First-principles data

CsKSn2O3 [R32], start: HSE06 by G₀W₀@HSE06 => lowest direct QP gap from one-shot GW starting from HSE06 2.83 eV, smallest vertical gap relative to the band gap E_g, both from HSE06-based G₀W₀ 0.04 eV
Ti4CoNi5Sn4 [I-42m] by PBEsol => E_form -0.47 eV per atom
TiVSn [I4/mmm] by r2SCAN => mass per unit volume 6.79 g/cc, cohesive energy of the solid 4.41 eV per atom, DOS(E_F) 0.604 per eV per atom
SnTe [R3m] by HSE06 => calculated VBM–CBM gap 0.49 eV; vs expt.: SnTe (Fm-3m): band gap 0.18 eV
Ba2UTiO6 [I4/mmm] by r2SCAN+U => E_form -3.48 eV per atom
TaRe6B3 [P63mc] by r2SCAN => E_form -0.33 eV per atom
CsKPdPo2 [Pmmn] by r2SCAN => calculated VBM–CBM gap 0.40 eV
TlI [F-43m] by PBE => V/N 62.8 Å³/atom; vs expt.: TlI (Pm-3m): volume 36.99 Å³/atom (diffraction)
Sr3Cr2O8 [R-3m] by PBE => V/N 14.3 Å³/atom; vs expt.: volume 13.89 Å³/atom (diffraction)
OsO3 [P6/mmm] by r2SCAN => E_form -1.04 eV per atom
Li11Co6O18 [P1] by r2SCAN+U => E_form -1.59 eV per atom
EuPb3 [Pm-3m] by r2SCAN => net magnetic moment μ 0.00 Bohr magnetons per atom